DFT results

CaZnGe [P63/mmc] | DFT-PBEsol | formation energy: -0.6 eV/atom
Ti₅ScN₃ [P2/m] | DFT-r2SCAN | shear modulus: 119 GPa | Young's modulus: 297 GPa
Bi₄LaCs₅Te₁₀ [C2/m] | r²SCAN+rVV10 | shear modulus: 15 GPa | Young's modulus: 39 GPa
GaZnIO₆(112̄2) surface [P312] | band alignment in G0W0 (on r²SCAN's bands) | ionisation energy by G0W0: 9.78 eV | electron affinity by G0W0 at the most stable face: 7.88 eV
Lu₂O₅C(112̄) surface [C2/c] | DFT-r2SCAN | ionization potential: 6.5 eV
GaScS₃ [Pnma] | DFT-r2SCAN | shear modulus: 21 GPa | Young's modulus: 53 GPa
GaCo₃Zr₂(101̄1) surface [P6₃/mmc], no spin | DFT-PBEsol | work function: 3.6 eV
La4W5ReO24 [P1] | DFT-HSE06 (remark: the magnetic order is undecided) | magnetic moment: 0.0 μB/atom
Zr₃Si₂C₂(101̄2) surface [P6₃/mmc] | DFT-r2SCAN (remark: perhaps lowered by a distortion) | surface energy: 1.6 J/m2
WBiCaNaO₆(100) surface [Pna2₁] | DFT-r2SCAN | ionization potential: 6.8 eV
WZnO₄ [P2/c] | an optimally tuned hybrid (PBE-based, with a spin-orbit correction) | computed excess of the least direct gap over the band gap, by the optimally tuned hybrid: 0.03 eV
In₇NbSb₈ [F4̄3m] | DFT-HSE06 | computed band gap: 0.8 eV
TaB₁₇N₁₈ [Cm] | HSE06+D3 | computed band gap: 1.3 eV
Sn₂TeI₂ [R3̄m] | HSE06+D3 | computed band gap: 1.1 eV
Ru₂Se₃S [P2₁], H interstitial | the study of a defect (r²SCAN+rVV10, against HSE06's band edges) | defect's formation energy in mid-gap, under the growth that favours it: 1.12 eV | formation energy of interstitial H⁺ at the valence-band top: 0.48 eV
CeSi [I4₁/amd] | DFT-r2SCAN | largest atomic moment: 1.12 μB | magnetisation: 0.00 T | size of the spin polarisation at Fermi level: 0.00 % | lead of parallel spins over the best other order: -16.7 meV per magnetic atom [measured: CeSi (orthorhombic FeB-type, Pnma): saturation moment per atom = 0.875 μB (single crystal)]
As₁₂SeS₈ [P1̄] | r²SCAN+D4 | computed band gap: 2.2 eV
Sc₆Se₅S [C2/m] | DFT-r2SCAN | computed band gap: 0.0 eV
Ca2NiSi3 [C2221] | DFT-r2SCAN | density: 3.19 g/cm³ | energy above competing phases: 61 meV/atom | cohesive energy: 4.35 eV/atom | states at Fermi level: 0.35 per eV per atom
BeZnMg₂Te₄ [Pc] | a search for surface states (r²SCAN+rVV10) (remark: may differ on a face or cut of like energy) | computed part of the gap that surface states fill: 0.02 eV | computed reach of filled surface states into the gap: 0.00 eV | computed reach of empty surface states into the gap: 0.02 eV
inverse spinel Fe₂MgO₄ [Imma] | DFT-r2SCAN | formation energy: -2.1 eV/atom [measured: Fe2MgO4 (magnesioferrite, Fd-3m): formation enthalpy = -1440 kJ/mol (298 K)]
RhAuSn4 [P4/mmm], (101) surface | DFT-r2SCAN | surface energy: 0.5 J/m2
Nb₄LaKO₁₂ [Pmc2₁] | DFT-r2SCAN | density: 5.15 g/cm³ | energy above competing phases: 3 meV/atom | cohesive energy: 6.64 eV/atom
RhZn₂KSe₄ [P3̄m1] | DFT-HSE06 | computed least direct gap: 2.34 eV | computed band gap with spin-orbit coupling: 1.91 eV | density: 5.33 g/cm³ | energy above competing phases: 13 meV/atom
MgLaCaPN₄ [I4̄] | DFT-r2SCAN | bulk modulus: 133 GPa
ScTa2C3 [Immm] | DFT-r2SCAN | density: 10.77 g/cm³ | energy above competing phases: -10 meV/atom | cohesive energy: 7.96 eV/atom | states at Fermi level: 0.23 per eV per atom
MgCuAgSiTe₄ [I4̄], carriers: holes | DFT-HSE06 | hole mass in HSE06, in the lightest direction: 0.37 mₑ | hole mass in HSE06, in the heaviest direction: 0.57 mₑ | assured density-of-states mass of the holes in HSE06: 0.44 mₑ | complexity factor of the holes in HSE06: 0.9 | assured complexity factor of the holes in HSE06: 0.9 | least vertical distance from the holes' band to the next, near its edge, in HSE06: 0.06 eV
MoTaCsSe₂S₂ [Pmm2] | r²SCAN+rVV10 | formation energy: -1.2 eV/atom
PaInO₃(011̄2) surface [R3m] | r²SCAN+rVV10 (remark: may be polar) | surface energy: 1.3 J/m2
TcSn₁₅Zr₈O₄₇F(101̄) surface [P1] | DFT-r2SCAN | surface energy: 1.2 J/m2
Al₂SbAs [P4̄m2] | r²SCAN+rVV10 | volume: 26 Å³/atom
Li₂KSbTe₄(100) surface [I4̄2m] | r²SCAN+rVV10 | surface energy: 0.3 J/m2